First-principles data

According to SevenNet-l3i5 (machine-learned potential), Cd2Os2O7 (Fd-3m) has an E_f of -1.0 eV atom⁻¹.
At the RPBE level, PtCu (Pmmn, no. 59) shows an E_f of -0.1 eV atom⁻¹.
At the PBE+D3(BJ) level, CuYTe₂ (P4̄m2, no. 115) shows an E_f of -0.7 eV atom⁻¹.
When TiSO5 (phase not stated) is measured, the formation enthalpy is -1637 kJ/mol, or -2.4238 eV/atom (298 K). At the LDA level, TiSO₅ (Pnma, no. 62) (remark: doubtful: it includes the strain energy of another functional's geometry) shows an E_f of -2.4 eV atom⁻¹.
According to r2SCAN, Ca₂TaTiO₆ (Fm3̄m, no. 225) (remark: doubtful: it includes the strain energy of another functional's geometry) has an E_f of -3.3 eV atom⁻¹.
As measured, SnO2 (rutile, P42/mnm) has a formation enthalpy of -138.8 kcal/mol, or -2.006 eV/atom. According to PBE, SnO₂ (tin dioxide) (P3₂21, no. 154) (remark: doubtful: it includes the strain energy of another functional's geometry) has an E_f of -1.3 eV atom⁻¹.
According to PBEsol, C15 HfNi2 (Fd-3m) has an E_f of -0.5 eV atom⁻¹.
According to PBE+U, Ag₃NiB₂O₆ (P2₁/c, no. 14) has an E_f of -1.5 eV atom⁻¹.
As measured, TiCu (P4/nmm) has a formation enthalpy of -22.2 kJ/mol (powder, calorimetry). At the AM05 level, TiCu (P6̄m2, no. 187) shows an E_f of 0.1 eV atom⁻¹.
According to MACE-MPA-0 (machine-learned potential), SrCuN (P6₃/mmc, no. 194) has an E_f of -0.1 eV atom⁻¹.
Measurements on CsMnCl3 (R-3m) find a formation enthalpy of -228.8 kcal/mol, or -1.984 eV/atom (CsMnCl3-I, rhombohedral, 298 K, solution calorimetry). At the PBEsol level, CsMnCl₃ (cesium manganese chloride) (R3̄m, no. 166) (remark: not the ground state) shows an E_f of -1.5 eV atom⁻¹.
According to PBE, WSSe (P6̄m2, no. 187) (remark: doubtful: it includes the strain energy of another functional's geometry) has an E_f of -0.7 eV atom⁻¹.
At the SevenNet-l3i5 (machine-learned potential) level, GeSi₄C₅ (R3m, no. 160) shows an E_f of -0.1 eV atom⁻¹.
According to PBE, Fe₂RhNi (P4/mmm, no. 123) (remark: doubtful) has an E_f of 0.0 eV atom⁻¹.
At the PBEsol level, BaSrHfZrO6 (F-43m) shows an E_f of -3.4 eV atom⁻¹.
According to MACE-MPA-0 (machine-learned potential), PbSn3S4 (R-3m) has an E_f of -0.4 eV atom⁻¹.
At the r2SCAN level, TiMoCoAl (Pmmm) (remark: doubtful: it includes the strain energy of another functional's geometry) shows an E_f of -0.2 eV atom⁻¹.
In experiments on Au2Al (phase not stated), the formation enthalpy is -25 kcal/mol, or -0.361 eV/atom (298 K). According to r²SCAN+rVV10, Au2Al (P63/mmc) (remark: doubtful: it includes the strain energy of another functional's geometry) has an E_f of -0.2 eV atom⁻¹.
At the PET-MAD-S 1.6 (machine-learned potential) level, ZrNbN₂ (P3m1, no. 156) shows an E_f of -1.2 eV atom⁻¹.
According to revTPSS, Mg₁₄ZnAl (Amm2, no. 38) (remark: doubtful: it includes the strain energy of another functional's geometry) has an E_f of 0.0 eV atom⁻¹.
At the PBE level, Fe3CoB4 (Pc) (remark: doubtful: it includes the strain energy of another functional's geometry) shows an E_f of -0.3 eV atom⁻¹.
At the PET-OMAD-S (machine-learned potential) level, TiSnS₄ (P2/m, no. 10) (remark: doubtful: it includes the strain energy of another functional's geometry) shows an E_f of -0.8 eV atom⁻¹.
According to PBE, HfNbCSi (R3m, no. 160) has an E_f of -0.6 eV atom⁻¹.
At the PBE level, SnSi₂O₆ (C2, no. 5) shows an E_f of -2.3 eV atom⁻¹.